1. Ta4NbCr3C4 [Pm, no. 6], shear strain of +5.4% between the [001] and [010] directions: DFT (r2SCAN) near-Fermi-level density of states (DOS, window half-width ≈ 0.4 eV) 0.536 states/eV per atom, strain-induced change in total energy 18.63 meV/atom, shear stress component 8.908 GPa
2. HfTa2C3 [Immm], -1.5% biaxial strain in the (001) plane: DFT (r2SCAN) near-Fermi-level density of states (DOS, window half-width ≈ 0.2 eV) 0.265 states/eV per atom, strain-induced change in total energy 11.28 meV/atom, average in-plane stress (tensile positive) -10.78 GPa
3. ScMn5Sn2C2 [I4/mmm, no. 139]: DFT (PBE) magnetic moment per atom 1.54 μ_B/atom
4. ScTlS2 [P63/mmc], +3.6% shear strain between [0001] and [1-100]: DFT (LDA) direction-averaged hole mass mh (harmonic mean) 0.293 m₀, strain-induced change in total energy 2.945 meV/atom, shear stress component 1.201 GPa
5. YScAlN3 [Cm, no. 8], +3% strain along [010], no Poisson relaxation: DFT (PBEsol) direction-averaged hole mass mh (harmonic mean) 0.426 m₀, strain-induced change in total energy 11.18 meV/atom, longitudinal stress in uniaxial tension (+) or compression (−) 10.53 GPa
6. SnSi3 [C2/m]: GFN1-xTB (tight binding) average volume per atom 23.9 Å^3/atom
7. Zn2SSe [R3m, no. 160], under uniaxial strain of -0.8% in the [0001] direction: DFT (PBEsol) average volume per atom 20.7 Å^3/atom
8. Na2Be2AsSb [P-6m2, no. 187]: DFT (LDA) (remark: doubtful) frequency of the lowest Γ-point optical mode (negative values denote imaginary frequencies) 64.70 cm-1
9. In3GaP3As [R3m, no. 160], +2% biaxial strain in (0001), no Poisson relaxation: LAK calculated Eg^dir 0.732 eV
10. Sc4Ti3O12 [R-3, no. 148]: SevenNet-l3i5 (machine-learned potential) single-crystal elastic constant C44 105.8 GPa
11. K2TaNbO6 [Pmm2]: DFT (PBEsol) average volume per atom 12.7 Å^3/atom
12. ScInS2Te [Imm2, no. 44]: DFT (PBEsol) (remark: doubtful: it includes the strain energy of another functional's geometry) ΔEf -0.96 eV per atom
13. W2NiAl5 [P4/mmm, no. 123]: DFT (r2SCAN) magnetic moment per atom 0.08 μ_B/atom
14. MgAl2HfO6 [R32, no. 155]: PBE0@PBE calculated Eg 6.20 eV
15. SnCuO2 [P4mm, no. 99]: SCAN (remark: doubtful) Fermi-level density of states 0.363 states/eV per atom, mean Fermi velocity ⟨vF⟩ 3.859 10⁵ m/s
16. Pt4GeSi [Pmn21]: DFT (PBE) near-Fermi-level density of states (DOS, window half-width ≈ 0.4 eV) 0.207 states/eV per atom
17. paraelectric LiNbO3 [R-3c]: DFT (PBEsol) calculated Eg 2.55 eV [experimental value: LiNbO3 (R3c): optical gap = 3.8 eV (single crystal, approximate, absorption edge at 330 nm)]
18. hexagonal Ge2Bi2Te5, -1.5% biaxial strain in (0001), no Poisson relaxation: r²SCAN+rVV10 strain-induced change in total energy 4.858 meV/atom, average in-plane stress (tensile positive) -1.623 GPa
19. YScV2O6 [P-3m1, no. 164]: MACE-MPA-0 (machine-learned potential) bulk elastic modulus 160 GPa
20. cubic Heusler Ni2MnGa: DFT (PBEsol) crystallographic density Dx 8.562 g/cm3, nearest-neighbor distance averaged over all atoms 2.480 Å, a 5.726 Å, average Ni-site bond length (8 nearest neighbors) 2.480 Å [experimental value: density = 8.09 g/cm³ (L21, powder, X-ray density from cell 5.835 A, X-ray diffraction), a = 5.78 Å (austenite)]
21. Ge2SSe, 2D sheet, biaxially strained in plane by +1.2%: revPBE (remark: doubtful: it relaxed to a cell whose proportions differ from the given one's by over 8%) E_vac − E_VBM 5.08 eV
22. GaAlAsSb [P3m1, no. 156]: SevenNet-0 (machine-learned potential) frequency of the lowest Γ-point optical mode (negative values denote imaginary frequencies) 62.67 cm-1
23. GdPt4In [F-43m, no. 216], under biaxial strain of +0.75% in the (001) plane: DFT (PBEsol) magnetic moment per atom 1.16 μ_B/atom
24. cubic barium stannate [Pm-3m, no. 221]: HSE06@PBE calculated Eg^dir 2.441 eV [experimental value: smallest direct gap = 3.5 eV (single crystal, onset of direct absorption, approximate, ellipsometry)]
25. wurtzite aluminum antimonide [P63mc, no. 186], under biaxial strain of +1.2% in the (0001) plane: PBEsol+SOC calculated Eg 0.49 eV [experimental value: unstrained AlSb (sphalerite, F-43m): band gap = 1.58 eV (300 K, indirect)]
26. InGa5As3Bi3 [P3m1, no. 156]: DFT (LDA) ΔEf -0.04 eV per atom
27. Al2Cu [P4/mmm, no. 123]: DFT (LDA) near-Fermi-level density of states (DOS, window half-width ≈ 0.2 eV) 0.300 states/eV per atom
28. pseudocubic cadmium indium selenide: rev-vdW-DF2 calculated Eg^dir 0.807 eV [experimental value: smallest direct gap = 1.64 eV (α, optical absorption)]
29. Mo2P3F3 [Cmmm, no. 65]: PET-MAD-S 1.6 (machine-learned potential) bulk elastic modulus 99 GPa
30. AlIn2Ga3N6 [Cm, no. 8]: DFT (PBE) shortest center-to-vertex distance in the Ga coordination polyhedron 1.930 Å, distance from gallium to the furthest atom in its first coordination sphere 2.037 Å
31. NbFeSb [F-43m]: PBE+U Poisson's ratio νH in the Hill approximation 0.296, polycrystalline longitudinal sound velocity 5.633 km s⁻¹, polycrystalline shear wave velocity 3.030 km s⁻¹, Debye temperature from elastic constants 388.4 K [experimental value: Debye temperature = 375 K (polycrystal, calorimetric, C/T vs T² fit below 11 K)]
32. L12 Fe3Pt, +2.4% biaxial strain in (001), no Poisson relaxation: DFT (r2SCAN) near-Fermi-level density of states (DOS, window half-width ≈ 0.2 eV) 0.926 states/eV per atom, mean Fermi velocity ⟨vF⟩ 3.053 10⁵ m/s, spin polarization ratio near the Fermi energy -78.54 %, highest spin moment of any atom 3.070 Bohr magnetons [experimental value: unstrained Fe3Pt (Pm-3m): ordered moment = 2.7 μB (for Fe)]